{"formula": "BaPdO3", "sg": "P63mc", "case": "+2.4% uniaxial strain along [11-20]", "xc": "r2SCAN+D3(BJ)-ATM+SOC", "theoretical smallest direct gap [eV]": 2.082}
{"formula": "CaGe2O5", "sg": "P-1, No. 2", "case": "+2% (100) biaxial strain, out-of-plane dimension fixed", "xc": "r2SCAN+D3(BJ)-ATM", "theoretical smallest direct gap [eV]": 3.135}
{"formula": "AlBAs2", "sg": "R3m, No. 160", "case": "pressurized to 5 GPa", "xc": "HSE06 hybrid DFT", "theoretical smallest direct gap [eV]": 1.481}
{"formula": "Li2Tl2STe3", "sg": "C2", "case": "-1% biaxial strain in the (001) plane", "xc": "r2SCAN meta-GGA", "theoretical smallest direct gap [eV]": 0.930}
{"formula": "CaClI", "sg": "P3m1", "xc": "HSE06 hybrid DFT", "theoretical smallest direct gap [eV]": 5.174}
{"formula": "ZnBe2Se3", "sg": "Cc, No. 9", "case": "+1.2% (001) biaxial strain", "xc": "TASK", "theoretical smallest direct gap [eV]": 4.255}
{"formula": "CdPb4Se5", "sg": "R-3m, No. 166", "xc": "B1WC", "theoretical smallest direct gap [eV]": 0.811}
{"formula": "Ba2SrSO6", "sg": "Fm-3m", "case": "at 3 GPa", "xc": "DFT (PBEsol)", "theoretical smallest direct gap [eV]": 3.855}
{"formula": "ordered Mg0.5Zn0.5O", "sg": "Cmmm, No. 65", "case": "+1% (001) biaxial strain, out-of-plane dimension fixed", "expt.": "Mg0.5Zn0.5O (alloy, P63mc): band gap = 4.5 eV (film)", "xc": "r2SCAN meta-GGA", "theoretical smallest direct gap [eV]": 2.568}
{"formula": "ordered Mg0.6Zn0.4S", "sg": "R-3m, No. 166", "xc": "DD-r2SCANH", "theoretical smallest direct gap [eV]": 3.468}
{"formula": "RuSe2", "sg": "C2/m, No. 12", "case": "shear strain of +1.2% between the [001] and [010] directions", "xc": "HSE06+D3(BJ)", "remark": "doubtful: the gap is so narrow that the bands may be crossed or inverted", "theoretical smallest direct gap [eV]": 0.432}
{"formula": "CaAl2S4", "sg": "R-3m", "case": "+1.5% shear strain between [1-100] and [0001]", "expt.": "CaAl2S4 (Fddd): optical gap = 4.83 eV (at 13 K, by optical absorption, on a single crystal)", "xc": "PBEsol+D3(BJ)", "theoretical smallest direct gap [eV]": 1.649}
{"formula": "Bi2OS2", "sg": "P4/nmm, No. 129", "case": "+1% (001) biaxial strain", "expt.": "Bi2OS2 (P4/nmm): optical gap = 0.99 eV (from a Tauc plot that assumes a direct transition, at an unstated temperature, by diffuse reflectance, on a powder)", "xc": "DSH+SOC", "theoretical smallest direct gap [eV]": 0.608}
{"formula": "CsKSb2SSe3", "sg": "P1", "case": "-2.25% biaxial strain in the (001) plane", "xc": "CAM-B3LYP", "theoretical smallest direct gap [eV]": 4.867}
{"formula": "NaYSeTe", "sg": "R3m", "case": "on the lattice of NaBiSeTe", "xc": "revPBE0", "theoretical smallest direct gap [eV]": 3.936}
{"formula": "InYTe2", "sg": "R-3m, No. 166", "xc": "HSE06 hybrid DFT", "theoretical smallest direct gap [eV]": 1.377}
{"formula": "ordered AlAs0.5Sb0.5", "sg": "Pmn2_1, No. 31", "case": "pressurized to 6 GPa", "xc": "DSH", "theoretical smallest direct gap [eV]": 1.373}
{"formula": "SnZrHf2Se8", "sg": "P3m1, No. 156", "case": "shear strain of +1.2% between the [11-20] and [0001] directions", "xc": "M08-SO", "theoretical smallest direct gap [eV]": 3.665}
{"formula": "MnGeO3 ilmenite", "expt.": "ordered moment = 4.6 μB (for Mn, 4.2 K, time-of-flight neutron powder diffraction)", "xc": "HSE06 hybrid DFT", "theoretical smallest direct gap [eV]": 3.734, "maximum local spin moment [Bohr magnetons]": 4.357}
{"formula": "chalcopyrite CdGeP2", "sg": "I-42d, No. 122", "case": "+1% (001) biaxial strain", "expt.": "unstrained CdGeP2 (I-42d): band gap = 1.8 eV", "xc": "PBE0", "theoretical smallest direct gap [eV]": 2.247, "strain energy [meV per atom]": 1.423, "average of the two in-plane principal stresses (tension taken as positive) [GPa]": 1.006}
{"formula": "Cu2SiS3", "sg": "Cmc2_1, No. 36", "case": "ε_[100] = -2%, uniaxial", "expt.": "unstrained Cu2SiS3 (Cc): band gap = 2.56 eV (powder)", "xc": "DFT-LDA", "theoretical smallest direct gap [eV]": 1.390}
{"formula": "KNa2CuO2", "sg": "I4/mmm", "xc": "DD-r2SCANH", "theoretical smallest direct gap [eV]": 5.370}
{"formula": "ordered Sc0.25Al0.75N", "sg": "P3m1, No. 156", "xc": "DD-r2SCANH", "theoretical smallest direct gap [eV]": 4.787}
{"formula": "AlZnBSe4", "sg": "I-4, No. 82", "xc": "HSE06 hybrid DFT", "theoretical smallest direct gap [eV]": 3.278}